At the DFT (PBE) level, Li2 O6 Te1 Zr1 (R3, #146) (+1.6% biaxial strain parallel to (0001)) shows an effective mass of electrons of 0.76 m_e.
According to DFT (PBEsol), Mo (external pressure of 3 GPa) has a unit-cell edge length a of 3.121 Å, a volumetric mass density of 10.48 g/cc, a mean nearest-neighbour distance of 2.703 Å, a minimum first-shell distance around Mo of 2.703 Å, a first-shell Mo bond distance (max.) of 2.703 Å and a volumetric strain of -1.039 %. In experiments on Mo (Im-3m) at ambient pressure, a = 3.147 Å (powder, 298 K, X-ray diffraction) and the density is 10.22 g/cm³ (at STP).
According to SevenNet-0 (machine-learned potential), O6 Pb2 Ti1 Zr1 (Pmm2, #25) (-1.5% biaxial strain parallel to (001)) has a strain energy of 2.272 meV per atom and an average in-plane normal stress (+ tensile, − compressive) of -1.553 GPa.
According to DFT (PBEsol), Al1 In2 N4 Y1 (Pm, #6) has a volumetric mass density of 5.740 g/cc, a mean nearest-neighbour distance of 2.038 Å, a unit-cell edge length a of 5.433 Å, a unit-cell parameter b of 3.472 Å, a lattice parameter c of 6.159 Å and a β (conventional cell) of 90.64 degrees.
According to PBE0@PBE, Ge5 Si3 Sn2 (Imm2, #44) has a computed lowest direct bandgap of 1.499 eV.
According to r2SCAN meta-GGA, Si has an incompressibility of 98 GPa. Experiment gives Si (Fd-3m) a bulk modulus of 97.8 GPa.
At the r2SCAN meta-GGA level, Nb1 O4 Ta1 (Cmmm, #65) (external pressure of 5 GPa) shows a DOS within ~0.2 eV of E$_{F}$ of 0.437 states/eV per atom.
According to DFT (PBEsol), Co2 Mn1 Ni2 Pt3 (P4mm, #99) (remark: doubtful) has a lattice parameter c of 13.98 Å.
At the DFT (PBEsol) level, Nb1 O4 Zr1 (R$\bar{3}$m, #166) shows a computed band gap of 0.0 eV.
According to DFT (PBEsol), C16 Zr$_{2}$Ni (+3% biaxial strain in (100), no Poisson relaxation) has a computed band gap of 0.0 eV. In experiments on unstrained Zr2Ni (I4/mcm), the band gap is 0 eV (a metal, no gap).
According to DFT (PBE), Ge3 N8 Si3 (Imm2, #44) has an effective mass of electrons of 0.38 m_e.
According to DFT (PBEsol), Ag2 Cu1 Ni3 Sn2 (Pmm2, #25) (remark: doubtful: it relaxed to a cell whose proportions differ from the given one's by over 8%) has an E$_{form}$ of 0.0 eV/atom.
At the PET-OMat-S (machine-learned potential) level, Bi2 La1 Nd1 (R$\bar{3}$m, #166) (-1.5% biaxial strain parallel to (0001)) shows a V/N of 35 Å³ per atom.
At the DFT (PBEsol) level, Al1 Fe1 La2 O6 (Fm$\bar{3}$m, #225) shows a V/N of 11 Å³ per atom.
According to PBE+D3+SOC, Ag1 Cu5 I6 (Pm, #6) (uniaxial [010] strain of +1.5%) has a hole effective mass (harmonic mean over directions) of 0.422 m_e.
According to PBE0@PBE, β-TaNO (P2$_{1}$/c, #14) (uniaxial [001] strain of -3.6%) has a computed lowest direct bandgap of 3.883 eV. In experiments on unstrained TaNO (P21/c), the smallest direct gap is 2.67 eV (powder, optical).